{"formula": "TaPBr", "case": "sheet", "xc": "PBE", "average nearest-neighbour interatomic distance [angstrom]": 2.552, "geometric thickness (center to center of the outermost atoms) [angstrom]": 3.341, "unit-cell edge length a [angstrom]": 3.449, "mean distance d_avg of the 3 nearest atoms from the P site [angstrom]": 2.444}
{"formula": "1T-HfS2", "case": "uniaxial strain ε = -1% along [1-100]", "observed": "unstrained HfS2 (P-3m1): static permittivity = 23.1 (in the basal plane, infrared reflectivity)", "xc": "PBE+D3(BJ)", "total (electronic + ionic) dielectric constant": 31}
{"formula": "La4Y2O9", "sg": "C2/m", "case": "+1.6% biaxial strain in the (001) plane, other dimensions held", "xc": "PBE", "strain energy per atom [meV/atom]": 5.462, "direction-averaged in-plane stress σ_ip (positive for tension) [GPa]": 3.510}
{"formula": "Li7TaAs4", "sg": "C2/c", "xc": "r2SCAN", "formation energy per atom [eV atom⁻¹]": -0.8}
{"formula": "Sn2AuCu5", "sg": "Amm2", "case": "(010)-plane biaxial strain: +0.5%", "xc": "PBEsol", "calculated bandgap [eV]": 0.0}
{"formula": "β-In2Se3", "observed": "a = 4.025, c = 28.762 Å (α (rhombohedral, R)); In2Se3 (hexagonal): density = 5.8 g/cm³ (298 K)", "xc": "PBE+D3(BJ)", "crystal density [g/cm3]": 6.215, "average nearest-neighbour interatomic distance [angstrom]": 2.722, "unit-cell edge length a [angstrom]": 3.979, "c-axis length [angstrom]": 27.27, "mean distance d_avg of the 6 nearest atoms from the In site [angstrom]": 2.807}
{"formula": "PtIrGe2", "sg": "Pmn2_1", "case": "(001)-plane biaxial strain: -0.8%", "xc": "r2SCAN", "density of states within about 0.2 eV of the Fermi energy [states/eV per atom]": 0.136, "strain energy per atom [meV/atom]": 2.080, "direction-averaged in-plane stress σ_ip (positive for tension) [GPa]": -2.604}
{"formula": "GeTe", "case": "isolated sheet, +2% equibiaxial in-plane strain", "xc": "PBEsol", "calculated minimum vertical band gap [eV]": 0.878}
{"formula": "Hf2ZrS6", "sg": "P-3m1", "case": "+1.5% shear strain between [11-20] and [1-100]", "xc": "CHGNet 0.3.0+D3(BJ) (machine-learned potential)", "strain energy per atom [meV/atom]": 0.353, "shearing stress [GPa]": 0.362}
{"formula": "ScLaO3", "sg": "P3m1", "observed": "ScLaO3 (Pnma): band gap = 6.0 eV (onset of optical conductivity)", "xc": "GW (G0W0 from PBE)", "calculated bandgap [eV]": 5.4}
{"formula": "FePt2Mn", "sg": "Pmmm", "case": "-2% uniaxial strain along [010]", "xc": "PBEsol", "unit-cell edge length a [angstrom]": 2.747, "lattice constant b [angstrom]": 3.590, "c-axis length [angstrom]": 5.486, "crystal density [g/cm3]": 15.38, "average nearest-neighbour interatomic distance [angstrom]": 2.640, "shortest Pt–neighbor distance in the first coordination shell [angstrom]": 2.636}
{"formula": "ordered Mg0.5Cd0.5Sn0.5Ge0.5O3", "sg": "R3", "xc": "SevenNet-l3i5 (machine-learned potential)", "second-order elastic constant C44 [GPa]": 44.09, "Poisson's ratio (Hill)": 0.306, "v_L (polycrystal) [km s⁻¹]": 5.969, "polycrystalline transverse sound velocity [km s⁻¹]": 3.156, "Debye temperature Θ_D from the average sound velocity [K]": 462.8}
{"formula": "WMoS2Se2", "case": "sheet, +0.8% biaxial strain in its plane", "xc": "PBEsol", "calculated minimum vertical band gap [eV]": 1.650}
{"formula": "Rb4K2Mn2O5", "sg": "P42/mnm", "xc": "PBE+U", "maximum site-projected spin moment [Bohr magnetons]": 4.400}
{"formula": "ScInO3", "sg": "C2/m", "case": "(010)-plane biaxial strain: +2%", "xc": "PBE", "unit-cell edge length a [angstrom]": 12.34, "lattice constant b [angstrom]": 3.213, "c-axis length [angstrom]": 7.040, "crystal density [g/cm3]": 5.141, "average nearest-neighbour interatomic distance [angstrom]": 2.091, "shortest Sc–neighbor distance in the first coordination shell [angstrom]": 2.035}
{"formula": "Si2CGe", "sg": "Cm", "case": "(001)-plane biaxial strain: -1.5%", "xc": "rVV10", "remark": "doubtful", "strain energy per atom [meV/atom]": 1.778}
{"formula": "zinc-blende ZnSe", "case": "(001)-plane biaxial strain: -4.5%", "xc": "PET-MAD-S 1.6 (machine-learned potential)", "strain energy per atom [meV/atom]": 25.19, "direction-averaged in-plane stress σ_ip (positive for tension) [GPa]": -4.125}
{"formula": "Ta3HfC2O2", "sg": "P3m1", "case": "using the HfTa3C2N2 cell parameters", "xc": "r2SCAN+rVV10", "density of states within about 0.2 eV of the Fermi energy [states/eV per atom]": 0.698}
{"formula": "ordered PbS0.75Se0.25", "sg": "R-3m", "case": "uniaxial strain ε = -1.6% along [0001]", "xc": "PBE", "lowest zone-center optical phonon frequency (negative if imaginary) [cm^-1]": 29.72}
{"formula": "ordered Si0.5Ge0.5", "sg": "R3m", "observed": "Si0.5Ge0.5 (alloy, amorphous): optical gap = 1.45 eV (film, hydrogenated a-Si,Ge:H, about 50 at.% Ge, glow discharge, Tauc plot)", "xc": "GW (G0W0 from PBE)", "calculated bandgap [eV]": 0.9}
{"formula": "VSeO4", "sg": "P2_1/c", "case": "collinear AFM, moments changing sign from one (010) plane to the next", "xc": "PBE", "calculated bandgap [eV]": 0.8}
{"formula": "NbC", "sg": "Fm-3m", "case": "using the VC cell parameters", "observed": "unstrained NbC (B1, Fm-3m): shear modulus = 188 GPa (300 K); unstrained NbC (cubic, Fm-3m): Young's modulus = 500 GPa (300 to 700 K), Poisson's ratio = 0.22 (293 K)", "xc": "SevenNet-0 (machine-learned potential)", "Hill shear modulus [GPa]": 206.3, "VRH-averaged elastic modulus E [GPa]": 556.6, "second-order elastic constant C11 [GPa]": 1446, "second-order elastic constant C12 [GPa]": 199.3, "second-order elastic constant C44 [GPa]": 76.29, "Poisson's ratio (Hill)": 0.349}
{"formula": "PtTaS2Se2", "sg": "P-3m1", "case": "using the VPtS2Se2 cell parameters", "xc": "revPBE", "density of states within about 0.2 eV of the Fermi energy [states/eV per atom]": 0.347}
{"formula": "SnSi3CGe3", "sg": "Pmm2", "case": "(001)-plane biaxial strain: -3.6%", "xc": "r2SCAN", "mean atomic volume [A^3/atom]": 18}